DFT results

compound & symmetry & case & functional & remark & result & experimental value \\
\hline
BaRh2Zn & C2/m & - & LDA & - & calculated energy gap 0.00 eV & - \\
S5 Se1 Sn2 Zr1 & P3m1 & - & LDA & - & atomic volume 22.0 Å3/atom & - \\
Cl2 Fe2 O1 S2 Sr2 & I4/mmm & - & optB86b-vdW & - & electronic DOS in a window of about ±0.2 eV centered on the Fermi energy 0.415 states/eV per atom; spin polarisation in the vicinity of the Fermi level -73.26 %; largest atomic spin magnetic moment 3.462 μ_B & - \\
zinc-blende cadmium sulphide & F$\bar{4}$3m & - & PET-OMat-S (machine-learned potential) & - & atomic volume 26.1 Å3/atom & volume = 24.81 Å³/atom (diffraction) \\
Cd2 Hg1 S5 Zn2 & R3m & - & Stillinger-Weber (force field) & - & shear modulus (VRH average) 34.74 GPa; Young's modulus (Voigt–Reuss–Hill average) 90.76 GPa; elastic stiffness c11 131.5 GPa; elastic stiffness c12 53.67 GPa; elastic stiffness c13 50.26 GPa; elastic stiffness c33 131.0 GPa & - \\
Ba3In2O6 & I4/mmm & -2% biaxial strain in the (110) plane & r2SCAN & - & ε$_⊥$ (normal to the (110) plane) 1.268 % & - \\
As2 Cd2 Ge2 P2 Pb1 Sn1 & P1 & +0.8% biaxial strain in the (100) plane & r2SCAN & without LO-TO splitting & maximum zone-center phonon frequency (no LO-TO splitting) 319 cm⁻¹ & - \\
As1 Ga1 In2 P1 Sb1 & Cm & +2.25% shear strain between [100] and [010] & PBEsol & - & elastic strain energy 0.982 meV atom⁻¹; shear stress 0.515 GPa & - \\
Sn5PbC4Ge2 & P1 & - & r2SCAN & - & mean nearest-neighbour (NN) distance of tin for a coordination number of 2 2.225 Å & - \\
Mg1 Nb1 Ni2 & P4/mmm & - & PBEsol & - & bulk modulus K 107 GPa & - \\
half-Heusler LiAlSi & - & - & AM05 & - & shear modulus (VRH average) 56.14 GPa; Young's modulus (Voigt–Reuss–Hill average) 131.2 GPa; elastic stiffness c11 132.0 GPa; elastic stiffness c12 33.03 GPa; elastic stiffness c44 61.08 GPa; Poisson's ratio (Voigt–Reuss–Hill average) 0.169 & - \\
scandium dioxide (ScO$_2$) & P$\bar{1}$ & +1% uniaxial strain along [001] & HSE06 & - & calculated energy gap 0.00 eV & - \\
Y3Ag2 & Cmmm & - & PBEsol & without LO-TO splitting & maximum zone-center phonon frequency (no LO-TO splitting) 161 cm⁻¹ & - \\
Ge1 Rb2 Te4 Zn1 & I$\bar{4}$2m & - & HSE06 & - & calculated energy gap 1.38 eV & - \\
Mo3 S4 Se1 Te1 & Cm & at 2 GPa & r2SCAN+D3(BJ) & - & calculated energy gap 0.79 eV & - \\
Al4 Bi2 In1 P3 & R3m & - & PET-OMAD-S (machine-learned potential) & - & atomic volume 25.5 Å3/atom & - \\